{"formula": "LiRuF6", "sg": "R-3", "xc": "LAK", "remark": "doubtful: it includes the strain energy of another functional's geometry", "E_f [eV atom⁻¹]": -2.43}
{"formula": "ordered Mo0.5W0.5N", "sg": "P-6m2", "xc": "LDA", "remark": "doubtful: it includes the strain energy of another functional's geometry", "E_f [eV atom⁻¹]": -0.54}
{"formula": "Al3PAs2", "sg": "I-4m2", "case": "pressure: 3 GPa", "xc": "PBEsol+D3(BJ)", "volume [Å3/atom]": 20.8}
{"formula": "Ni2InAuSn2", "sg": "P-4m2", "case": "on the lattice of Cu2InAuSn2", "xc": "r2SCAN+rVV10", "electronic density of states near the Fermi level (within about 0.2 eV) [states/eV per atom]": 0.492}
{"formula": "RbSrH2F", "sg": "P4/mmm", "xc": "PET-MAD-S 1.6 (machine-learned potential)", "lowest optical-branch frequency at the BZ center (negative for an imaginary mode) [cm-1]": -26.81}
{"formula": "AlNbO4", "sg": "P2/c", "case": "under biaxial strain of +2% in the (100) plane", "xc": "GW (G0W0 from PBEsol)", "calculated VBM–CBM gap [eV]": 4.73}
{"formula": "NaCd2ScSe3S", "sg": "Cm", "xc": "PBEsol", "E_f [eV atom⁻¹]": -0.96}
{"formula": "Ag2ZnPbSe4", "sg": "I-42m", "case": "pressure: 3 GPa", "xc": "r2SCAN", "remark": "without LO-TO splitting", "maximum zone-center phonon frequency (no LO-TO splitting) [cm-1]": 230}
{"formula": "Co2SiGe2", "sg": "P-3m1", "xc": "r2SCAN", "lowest optical-branch frequency at the BZ center (negative for an imaginary mode) [cm-1]": 147.4}
{"formula": "TiTa2CN2", "sg": "P3m1", "xc": "r2SCAN", "volume [Å3/atom]": 10.7}
{"formula": "HfZrCN", "sg": "P-6m2", "xc": "PET-MAD-S 1.6 (machine-learned potential)", "volume [Å3/atom]": 12.3}
{"formula": "zinc-blende Si0.5Ge0.5", "case": "under biaxial strain of -1.2% in the (110) plane", "xc": "GFN1-xTB (tight binding)", "volume [Å3/atom]": 22.8}
{"formula": "Ga3BAs2Sb2", "sg": "Pmm2", "xc": "PET-OMAD-S (machine-learned potential)", "remark": "without LO-TO splitting", "maximum zone-center phonon frequency (no LO-TO splitting) [cm-1]": 520}
{"formula": "In3TePS", "sg": "P3m1", "xc": "PBEsol", "orientationally averaged unscreened plasma frequency [eV]": 5.921, "Drude ħω_p (ab-plane component) [eV]": 5.891, "free-carrier plasma energy in the c direction [eV]": 5.979, "orientationally averaged ρλ figure of merit [10⁻¹⁶ Ω m²]": 15.16, "ρλ perpendicular to the c-axis [10⁻¹⁶ Ω m²]": 15.30, "ρλ figure of merit for c-axis transport [10⁻¹⁶ Ω m²]": 14.89}
{"formula": "MgCdSn2SbAs3", "sg": "Cm", "xc": "r2SCAN", "E_f [eV atom⁻¹]": -0.24}
{"formula": "MnFe3", "sg": "P63/mmc", "xc": "PBEsol", "remark": "doubtful", "electronic density of states near the Fermi level (within about 0.2 eV) [states/eV per atom]": 0.941, "spin polarisation in the vicinity of the Fermi level [%]": -19.67, "highest spin moment of any atom [μ_B]": 1.084}
{"formula": "Ti6Zn2C", "sg": "P4/mmm", "xc": "PBEsol", "volume [Å3/atom]": 14.7}
{"formula": "SrScZn2Ga2", "sg": "P-3m1", "xc": "PBEsol", "mass density [g/cm3]": 5.490, "⟨dNN⟩ [Å]": 2.715, "lattice constant a [Å]": 4.346, "cell length c [Å]": 7.447, "avg. NN distance at the Sc site (12 neighbors) [Å]": 2.891}
{"formula": "In2Al2N3As", "sg": "Pmm2", "xc": "HSE06", "lowest optical-branch frequency at the BZ center (negative for an imaginary mode) [cm-1]": 70.26}
{"formula": "GaAl2N2P", "sg": "P21", "xc": "PET-OMAD-S (machine-learned potential)", "polycrystalline shear modulus in the Voigt-Reuss-Hill approximation [GPa]": 82.52, "E_VRH [GPa]": 207.6, "Voigt-Reuss-Hill Poisson ratio ν_VRH": 0.258, "calculated Vickers hardness (empirical relation) [GPa]": 12.46, "longitudinal wave velocity of the polycrystalline aggregate [km s⁻¹]": 8.157, "transverse acoustic velocity vT in polycrystalline form [km s⁻¹]": 4.660}
{"formula": "Al7As4Sb3", "sg": "R3m", "xc": "SevenNet-0 (machine-learned potential)", "polycrystalline shear modulus in the Voigt-Reuss-Hill approximation [GPa]": 22.27, "E_VRH [GPa]": 58.96, "C11 [GPa]": 86.99, "C12 [GPa]": 39.82, "C13 [GPa]": 37.19, "C33 [GPa]": 99.89}
{"formula": "NbBSe", "sg": "R-3m", "case": "ε_[1-100] = +1.5%, uniaxial", "xc": "r2SCAN+rVV10", "volume [Å3/atom]": 15.3}
{"formula": "ZrIr", "sg": "Cmcm", "xc": "PBEsol", "volume [Å3/atom]": 17.3, "experiment": "ZrIr (Pm-3m): volume 18.26 Å³/atom (diffraction)"}
{"formula": "ZrTiW", "sg": "Imma", "xc": "PBEsol", "longitudinal wave velocity of the polycrystalline aggregate [km s⁻¹]": 4.623, "transverse acoustic velocity vT in polycrystalline form [km s⁻¹]": 1.968, "Debye temperature from elastic constants [K]": 252.4}